Simulation summary

[DSH] InGa2Al5N8 (space group P-4m2), neutral N vacancy (next to 2 Al, 1 Ga and 1 In), periodic cell with 32 atoms: calculated largest gap near EF = 2.317 eV, calculated gap between the highest occupied and lowest unoccupied levels = 1.181 eV, total magnetic moment per cell = 1 μ_B, maximum local spin moment = 0.049 μ_B
[DD-RSH-CAM] Sn2BiSb3Te8 (space group Cm), neutral Sn antisite on the Te site (site 7 of 8), periodic cell with 42 atoms: calculated largest gap near EF = 0.315 eV
[N12] Ti2Si5C7 (space group R3m), N substitutional on C (site 6 of 7), 14.3% N substitution (remark: doubtful): calculated largest gap near EF = 0.542 eV
[DFT-LDA] 2H-SnS2 (space group P-3m1): calculated largest gap near EF = 1.252 eV, calculated gap between the highest occupied and lowest unoccupied levels = 1.252 eV; vs expt.: band gap 2.25 eV (2H polytype, hexagonal layered, single crystal, 300 K, FTIR optical absorption)
[hybrid DFT (HSE06)] clinopyroxene MgGeO3, B substitutional on Ge, substituted fraction x = 1/8: calculated largest gap near EF = 2.462 eV, calculated gap between the highest occupied and lowest unoccupied levels = 2.462 eV, total magnetic moment per cell = 1 μ_B, maximum local spin moment = 0.685 μ_B; vs expt.: undoped MgGeO3 (Pbca): optical gap 5.68 eV (polycrystal, 295 K, diffuse reflectance)
[hybrid DFT (HSE06)] InGa2AlP4 (space group I-4), Zn substitutional on Al, substituted fraction x = 1/5: calculated largest gap near EF = 2.263 eV, calculated gap between the highest occupied and lowest unoccupied levels = 0.000 eV
[GW (G0W0 from PBEsol)] Ga2AlAs3 (space group P2_1), neutral Ga antisite on the Al site, periodic cell with 72 atoms: calculated largest gap near EF = 1.552 eV, calculated gap between the highest occupied and lowest unoccupied levels = 1.552 eV
[hybrid DFT (HSE06)] ZrGeSiN4 (space group I2_12_12_1): calculated largest gap near EF = 3.760 eV, calculated gap between the highest occupied and lowest unoccupied levels = 3.760 eV